Calculated properties

Task: estimate the LDA+U result for cesium manganese chloride (Pm-3m).
Answer: magnetic moment 0.00 μ_B/atom

Q: What does mBEEF give for Fe<sub>2</sub>Ni<sub>9</sub>Si (P4/mmm) (remark: doubtful: it includes the strain energy of another functional's geometry)?
A: The formation enthalpy is -0.24 eV atom⁻¹.

Task: estimate the HISS result for W<sub>2</sub>MoAl<sub>7</sub>Co (Cm).
Answer: density of electronic states g(E) within roughly 0.4 eV on either side of the Fermi level 0.275 states/eV per atom

Q: What does r²SCAN give for CoNi<sub>2</sub>Cu<sub>2</sub> (Imm2)?
A: The formation enthalpy is 0.07 eV atom⁻¹.

Q: What does DFT-LDA give for carbon diselenide (P4<sub>2</sub>/mnm) (remark: doubtful: it relaxed to a cell whose proportions differ from the given one's by over 8%)?
A: The m<sub>h</sub>* (harmonic average over directions) is 1.107 mₑ.

Experimentally, UTcC2 (Pnma) has a = 5.4, b = 3.22, c = 10.9 Å (on the paper's own axes).
Q: What does r²SCAN give for UTcC<sub>2</sub> (Pnma)?
A: The length of lattice vector a is 5.589 Å, the lattice constant b is 3.155 Å, the c-axis lattice parameter is 11.01 Å, the calculated density is 12.31 g/cm^3, the nearest-neighbor distance averaged over all atoms is 2.169 Å and the distance from uranium to the closest atom in its first coordination shell is 2.362 Å.

Q: What does HSE give for ordered Mg<sub>0.5</sub>Zn<sub>0.5</sub>Co<sub>2</sub>S<sub>4</sub> (F-43m) (-3% (111) biaxial strain)?
A: The length of lattice vector a is 9.537 Å, the calculated density is 4.463 g/cm^3, the nearest-neighbor distance averaged over all atoms is 2.247 Å, the distance from sulfur to the closest atom in its first coordination shell is 2.213 Å, the longest center-to-vertex distance in the S coordination polyhedron is 2.354 Å and the ε<sub>⊥</sub> (normal to the (111) plane) is 2.082 %.

Q: What does GGA-PBEsol give for Cs<sub>2</sub>CrF<sub>5</sub> (P4/mmm)?
A: The formation enthalpy is -2.81 eV atom⁻¹.

In the lab, unstrained Li2CN2 (I4/mmm) shows a volume of 11.78 Å³/atom (diffraction).
Q: What does PET-OMat-S (machine-learned potential) give for lithium cyanamide (I4/mmm) (+0.5% (001) biaxial strain)?
A: The volume per atom is 12.0 Å3/atom.

Q: What does r²SCAN give for ordered Hf<sub>0.25</sub>Zr<sub>0.5</sub>Ti<sub>0.25</sub>O<sub>2</sub> (I4/mmm)?
A: The volume per atom is 10.5 Å3/atom.

Q: What does PET-OMat-S (machine-learned potential) give for CrRu<sub>2</sub>ZnHg (Pmmn) (remark: without LO-TO splitting)?
A: The ω<sub>max</sub>(Γ) is 281 cm-1.

Q: What does r2SCAN+D3(BJ) give for C<sub>8</sub>H<sub>9</sub>NTe (P-1)?
A: The formation enthalpy is -0.03 eV atom⁻¹.